Relaxed structures from a DFT study of interstitial C in BaTiO3 (P4mm)

They can include metastable forms and reference structures, such as a clean host or a free molecule. Learned potentials proposed many of the starting structures, and made any amorphous part.

A periodic cell (Ba12CO36Ti12), relaxed in r2SCAN with forces of up to 0.21 eV/Å left:
61
Lattice="-3.972 -7.944 -4.1134 3.972 -7.944 4.1134 -7.944 3.972 4.1134" pbc="T T T"
Ti -5.987 -5.993 -2.161
O -3.958 -9.952 -2.038
O -5.938 -7.929 -1.992
O -7.908 -5.979 -2.011
O -3.922 -5.974 -2.025
Ti -2.004 -5.984 -1.958
O -1.97 -8.053 -1.909
O -1.976 -3.856 -1.716
Ba -0.19 -11.829 -0.049
Ba -3.986 -7.961 -0.014
Ba -7.878 -4.051 -0.022
Ba -4.007 -3.975 0.009
O -1.983 -13.914 0.103
O -2.025 -9.935 0.139
O -5.944 -5.97 0.112
O -1.969 -6.013 0.082
O -9.921 -5.935 0.073
O -5.962 -2.005 0.1
O -1.992 -1.922 0.129
Ti -5.985 -9.901 1.853
Ti -2.037 -9.944 1.987
O -5.94 -7.989 2.04
Ti -5.983 -5.972 1.97
Ti -1.984 -5.967 1.968
Ti -9.984 -5.928 1.954
Ti -5.992 -1.964 1.958
Ti -2.036 -2.017 1.978
O -1.974 -11.924 2.118
O -7.903 -9.941 2.09
O -3.978 -9.942 2.128
O -0.004 -9.921 2.103
O -1.97 -7.947 2.112
O 2.002 -7.92 2.096
O -7.915 -5.994 2.09
O -3.936 -5.964 2.094
O 0.007 -5.967 2.08
O -5.966 -4.014 2.12
O -1.975 -3.989 2.064
O 1.991 -4.002 2.08
O -7.956 -2.006 2.082
O -3.969 -2.007 2.095
O -5.947 -0.05 2.089
C -5.955 -10.21 4.075
Ba 0.009 -7.952 4.09
Ba 3.885 -8.007 4.085
Ba -3.822 -7.836 4.064
Ba -7.933 -4.013 4.114
Ba -4.006 -3.993 4.073
Ba 0.003 -3.984 4.071
O -1.978 -2.02 4.089
Ba -7.922 0.01 4.11
Ba -3.995 0.003 4.067
O -5.957 -6.03 4.234
O -1.939 -5.957 4.183
O -5.954 -2.001 4.199
O -5.966 -9.052 4.515
Ti -6.005 -6.031 6.112
Ti -2.002 -5.889 6.079
O -1.961 -4.025 6.108
Ti -5.976 -2.014 6.059
O -3.921 -5.958 6.197

A periodic cell (Ba26CO78Ti26), relaxed in r2SCAN:
131
Lattice="11.9159 3.972 0 0 11.9159 -4.1134 3.972 0 12.3402" pbc="T T T"
Ti 5.951 9.918 -2.152
Ti 9.903 9.949 -2.185
Ti 1.98 9.947 -2.135
Ti 9.923 13.888 -2.146
O 1.99 7.9 -2.001
O 5.979 7.935 -2.018
O 3.993 9.895 -2.008
O 7.945 9.931 -2.018
O 11.908 9.927 -2.025
O 5.949 11.911 -2.016
O 9.917 11.909 -2.016
O 7.943 13.897 -2.009
O 11.901 13.868 -2.007
O 1.988 11.807 -1.896
Ba 4.139 4.09 -0.065
Ba 11.745 8.059 -0.066
C 1.988 1.718 -0.035
Ba 7.952 3.97 -0.03
Ba 3.962 7.929 -0.027
Ba 7.936 7.947 -0.031
Ba 3.986 11.887 -0.008
Ba 7.929 11.917 -0.034
Ba 11.923 11.9 -0.027
O 5.956 1.981 0.108
O 1.989 5.902 0.125
O 6.005 5.987 0.118
O 9.933 5.951 0.105
O 1.986 9.886 0.125
O 5.966 9.909 0.105
O 9.895 9.964 0.119
O 9.929 13.889 0.1
O 1.983 2.874 0.406
Ti 9.922 13.896 1.946
Ti 5.95 1.986 1.958
Ti 1.969 5.903 1.985
Ti 5.955 5.984 1.976
Ti 9.918 5.954 1.951
Ti 1.979 9.882 1.961
Ti 5.951 9.924 1.961
Ti 9.907 9.95 1.971
O 3.947 1.978 2.084
O 5.965 3.968 2.094
O 9.942 3.97 2.105
O 11.952 5.949 2.086
O 4.016 5.982 2.1
O 7.972 5.954 2.114
O 5.984 7.944 2.108
O 9.937 7.943 2.096
O 1.991 7.967 2.124
O 3.985 9.923 2.101
O 7.95 9.931 2.113
O 11.9 9.954 2.102
O 5.963 11.903 2.082
O 9.921 11.922 2.113
O 11.907 13.898 2.103
Ti 1.98 1.963 2.159
O 1.995 4.105 2.396
Ba 11.904 3.942 4.106
Ba 3.998 3.985 4.115
Ba 7.938 3.966 4.08
Ba 3.975 7.942 4.088
Ba 7.95 7.939 4.087
Ba 11.898 7.954 4.108
Ba 3.963 11.896 4.063
Ba 7.94 11.908 4.067
Ba 11.909 11.916 4.083
O 1.984 1.939 4.209
O 5.947 1.981 4.205
O 5.971 5.959 4.213
O 9.945 5.953 4.218
O 5.96 9.892 4.19
O 9.929 9.93 4.217
O 9.918 13.899 4.224
O 13.896 13.895 4.226
O 13.902 10.007 4.259
Ti 5.952 9.949 6.043
Ti 5.956 1.982 6.074
Ti 13.902 5.937 6.086
Ti 5.959 5.972 6.065
Ti 9.93 5.953 6.06
Ti 9.927 9.92 6.062
Ti 13.897 9.936 6.073
O 5.96 11.858 6.096
Ti 9.922 13.894 6.062
Ti 13.892 13.881 6.064
O 3.961 1.983 6.198
O 7.949 1.984 6.192
O 5.964 3.973 6.206
O 9.931 3.968 6.213
O 13.901 3.973 6.222
O 3.978 5.959 6.221
O 7.958 5.954 6.211
O 11.925 5.954 6.216
O 5.965 7.923 6.212
O 9.934 7.942 6.216
O 13.9 7.94 6.202
O 3.968 9.915 6.209
O 7.955 9.915 6.206
O 11.911 9.933 6.219
O 9.927 11.914 6.214
O 13.898 11.93 6.246
O 11.913 13.9 6.214
O 5.956 1.959 8.207
Ba 3.966 3.98 8.177
Ba 7.947 3.977 8.175
Ba 11.914 3.96 8.189
Ba 3.987 7.944 8.198
Ba 7.931 7.943 8.192
Ba 11.921 7.946 8.182
Ba 7.997 11.833 8.193
Ba 11.906 11.922 8.193
Ba 15.831 15.804 8.196
O 5.964 5.955 8.33
O 9.942 5.963 8.316
O 13.913 5.952 8.324
O 5.959 9.934 8.339
O 9.934 9.919 8.337
O 13.894 9.938 8.321
O 13.894 13.898 8.344
Ti 5.947 1.998 10.078
Ti 13.892 5.946 10.171
Ti 5.955 5.957 10.175
Ti 9.945 5.975 10.151
O 3.991 1.983 10.331
O 7.935 1.984 10.331
O 5.962 3.943 10.259
O 9.953 3.977 10.314
O 13.904 3.976 10.327
O 7.968 5.956 10.315
O 11.932 5.956 10.312
O 13.886 7.946 10.309

A periodic cell (Ba12CO36Ti12, charge +1, atomic moments summing to 0.7 μB), relaxed in r2SCAN with forces of up to 0.30 eV/Å left:
61
Lattice="-3.972 -7.944 -4.1134 3.972 -7.944 4.1134 -7.944 3.972 4.1134" pbc="T T T"
Ti -5.986 -5.991 -2.166
O -3.929 -9.925 -2.046
O -5.931 -7.936 -2.007
O -7.901 -5.98 -2.026
O -3.903 -5.971 -1.998
O -1.957 -7.954 -1.939
Ti -2.012 -6.022 -1.764
O -1.971 -3.879 -1.769
Ba -0.159 -11.827 -0.041
Ba -3.996 -7.958 -0.002
Ba 0.016 -7.986 0.025
Ba -7.846 -4.065 -0.03
Ba -4.017 -3.966 0.024
Ba 0.011 -3.965 0.012
O -1.966 -13.9 0.099
O -2.019 -9.913 0.135
O -5.941 -5.975 0.121
O -1.968 -5.99 0.081
O -9.919 -5.912 0.056
O -5.976 -2.002 0.101
O -1.992 -1.948 0.113
Ti -5.996 -9.887 1.782
Ti -9.99 -5.953 1.937
Ti 1.927 -10.018 2.002
Ti -2.038 -9.939 1.984
O -5.936 -7.993 2.043
Ti -6.011 -5.965 1.978
Ti -6.016 -1.962 1.958
Ti -2.054 -2.007 1.967
O -1.964 -11.923 2.108
O -7.878 -9.938 2.096
O -3.993 -9.946 2.119
O 0 -9.921 2.106
O -9.906 -7.904 2.076
O -1.969 -7.942 2.11
O 2.005 -7.909 2.094
O -7.911 -5.969 2.092
O -3.917 -5.963 2.102
Ti -2.017 -5.954 2.114
O 0.036 -5.952 2.09
O -5.96 -4.012 2.124
O -1.962 -3.989 2.074
O -7.958 -1.998 2.092
O -3.954 -2.006 2.087
O -5.949 -0.047 2.087
C -5.963 -10.285 3.962
Ba 0 -7.957 4.104
Ba 3.847 -8.022 4.088
Ba -3.851 -7.85 4.09
O -1.947 -5.967 4.121
Ba -4.024 -3.982 4.081
Ba 0.017 -3.978 4.071
O -1.976 -2.01 4.067
Ba -4.004 0.008 4.051
O -5.956 -6.033 4.235
O -5.951 -1.986 4.213
O -5.972 -9.21 4.5
Ti -2.012 -5.885 6.097
O -1.957 -4.045 6.051
Ti -6.001 -2.029 6.069
O -3.91 -5.959 6.189
